{"formula": "SrLa2Au", "sg": "P4mm", "xc": "PBEsol", "remark": "doubtful", "average v_F [10⁵ m/s]": 2.442}
{"formula": "SrMg3O4", "sg": "Pm-3m", "xc": "HSE06+BSE", "RI at 589 nm (incl. excitons)": 1.972}
{"formula": "ordered W0.5Mo0.5Pt2", "sg": "P4/mmm", "case": "+2.4% strain applied along the [001] axis", "xc": "PBEsol", "cell volume per atom [Å3/atom]": 15.2}
{"formula": "Ti6BAs2", "sg": "P-62m", "case": "cell parameters taken from Ti6BP2", "xc": "LDA", "electronic DOS in a window of about ±0.2 eV centered on the Fermi energy [states/eV per atom]": 0.375}
{"formula": "AlHg2CuTe4", "sg": "I-4", "xc": "r²SCAN+D3(BJ)-ATM", "theoretical energy gap [eV]": 0.50}
{"formula": "MgZnIn4O8", "sg": "F-43m", "case": "-0.75% uniaxial strain along [111]", "xc": "PBEsol", "remark": "without LO-TO splitting", "ω_max(Γ) [cm⁻¹]": 581}
{"formula": "ZnCuSr2", "sg": "Amm2", "xc": "PET-MAD-S 1.6 (machine-learned potential)", "remark": "without LO-TO splitting", "ω_max(Γ) [cm⁻¹]": 162}
{"formula": "CuHf", "sg": "P4/nmm", "case": "cell parameters taken from HfPd", "xc": "r²SCAN", "remark": "without LO-TO splitting", "ω_max(Γ) [cm⁻¹]": 153}
{"formula": "Pt4Nb", "sg": "I4/m", "xc": "r²SCAN", "crystallographic density D_x [g/cm^3]": 18.58, "average nearest-neighbor distance [angstrom]": 2.776, "lattice constant a [angstrom]": 6.305, "unit-cell edge length c [angstrom]": 3.927, "average of the 12 shortest interatomic distances from the Pt site [angstrom]": 2.807}
{"formula": "BiLaNa2S4", "sg": "P2/m", "xc": "LDA", "remark": "doubtful", "electron effective mass m* [mₑ]": 0.38}
{"formula": "YFrSe2", "sg": "R-3m", "case": "-1.6% strain applied along the [11-20] axis", "xc": "ωB97X", "theoretical smallest valence-to-conduction band gap at the same k-point [eV]": 7.097}
{"formula": "rhombohedral elemental antimony", "sg": "R-3m", "case": "-1% (11-20) biaxial strain", "xc": "HSE06", "lowest optical phonon frequency at Γ (imaginary shown as negative) [cm⁻¹]": 123.6}
{"formula": "TiCu2Cl6", "sg": "R3", "case": "cell parameters taken from Cu2SnCl6", "xc": "r²SCAN+D3(BJ)", "average nearest-neighbor distance [angstrom]": 2.237, "average of the 6 shortest interatomic distances from the Ti site [angstrom]": 2.372}
{"formula": "SnGe2Si", "sg": "Pmm2", "xc": "r²SCAN", "electronic DOS in a window of about ±0.4 eV centered on the Fermi energy [states/eV per atom]": 0.035, "maximum zone-centre vibrational frequency of the computational cell [cm⁻¹]": 367.5}
{"formula": "FeY3Sb", "sg": "Pm-3m", "xc": "PET-OMat-S (machine-learned potential)", "K_0 [GPa]": 52}
{"formula": "InGa3As4", "sg": "R3m", "xc": "PBEsol", "lowest optical phonon frequency at Γ (imaginary shown as negative) [cm⁻¹]": 39.47, "κ_l,avg (300 K) [W m⁻¹ K⁻¹]": 16.72, "phonon thermal conductivity perpendicular to the c-axis at 300 K [W m⁻¹ K⁻¹]": 18.54, "phonon thermal conductivity along the c-axis at 300 K [W m⁻¹ K⁻¹]": 13.09, "directionally averaged lattice thermal conductivity at 300 K without isotope scattering [W m⁻¹ K⁻¹]": 16.89}
{"formula": "ordered Mg0.5Zn0.5BeSe1.5S0.5", "sg": "Cm", "xc": "HSE06", "remark": "doubtful: it includes the strain energy of another functional's geometry", "mixing energy relative to MgBe2ZnSe4 and MgBe2ZnS4 in the P-42m structure [meV per atom]": 7.795}
{"formula": "AuTi2C", "sg": "R3m", "xc": "optPBE-vdW", "cell volume per atom [Å3/atom]": 14.2}
{"formula": "AgInSn2", "sg": "P4/mmm", "xc": "SCAN+rVV10", "remark": "doubtful: it relaxed to a cell whose proportions differ from the given one's by over 8%", "E_f [eV atom⁻¹]": 0.09}
{"formula": "Pd2NiO4", "sg": "Cmmm", "xc": "HSE06", "remark": "doubtful: it relaxed to a cell whose proportions differ from the given one's by over 8%", "cell volume per atom [Å3/atom]": 11.4}
{"formula": "Nb2Co5Ni", "sg": "Cmmm", "xc": "MACE-MPA-0 (machine-learned potential)", "transverse acoustic velocity v_T in polycrystalline form [km s⁻¹]": 3.262, "elastic Debye temperature θ_D [K]": 468.5}
{"formula": "Y2MnRe3Al4C2", "sg": "Fmmm", "xc": "rMS-RPBEl", "remark": "doubtful: it includes the strain energy of another functional's geometry", "E_f [eV atom⁻¹]": -0.26}
{"formula": "ordered BaMg2Se2.5S0.5", "sg": "C2", "xc": "rMS-RPBEl", "electron effective mass m* [mₑ]": 0.45}
{"formula": "r-boron nitride", "sg": "R3m", "case": "+1% strain applied along the [11-20] axis", "expt.": "unstrained BN (cubic, F-43m): thermal conductivity 6 W/(cm K) (300 K); unstrained BN (h-BN, P63/mmc): thermal conductivity 602 W/(m K) (in the basal plane, 298 K, trilayer, uncertainty 247)", "xc": "r²SCAN+rVV10", "lowest optical phonon frequency at Γ (imaginary shown as negative) [cm⁻¹]": 763.3, "κ_l,avg (300 K) [W m⁻¹ K⁻¹]": 316.8, "phonon thermal conductivity perpendicular to the c-axis at 300 K [W m⁻¹ K⁻¹]": 469.2, "directionally averaged lattice thermal conductivity at 300 K without isotope scattering [W m⁻¹ K⁻¹]": 376.3}
{"formula": "VGeO4", "sg": "I-4", "case": "-3% strain applied along the [001] axis", "xc": "HSE06", "theoretical energy gap [eV]": 2.69}
{"formula": "HgCd2S2Te", "sg": "Imm2", "xc": "HISS", "theoretical smallest valence-to-conduction band gap at the same k-point [eV]": 1.271}
{"formula": "thallium bismuth disulfide", "sg": "R-3m", "case": "at 0.5 GPa", "expt.": "TlBiS2 (R-3m) at ambient pressure: volume 26.59 Å³/atom (295 K, diffraction)", "xc": "SCAN", "cell volume per atom [Å3/atom]": 26.7}
{"formula": "ReZrSeTe3", "sg": "P3m1", "xc": "HSE06", "remark": "doubtful: it includes the strain energy of another functional's geometry", "E_f [eV atom⁻¹]": -0.52}
{"formula": "CaC2N2SeS", "sg": "P-1", "xc": "MACE-MPA-0+D3(BJ) (machine-learned potential)", "cell volume per atom [Å3/atom]": 18.8}
{"formula": "ordered Mg0.375Hg0.125Zn0.5Se", "sg": "P3m1", "xc": "PBEsol", "electron effective mass m* [mₑ]": 0.09}
{"formula": "SnPb3S2Se2", "sg": "Cmmm", "case": "at 4 GPa", "xc": "r²SCAN", "remark": "without LO-TO splitting", "ω_max(Γ) [cm⁻¹]": 236}
{"formula": "BeZn3SeTe2S", "sg": "Pmm2", "xc": "PET-MAD-S 1.6+D3(BJ) (machine-learned potential)", "E_f [eV atom⁻¹]": -0.71}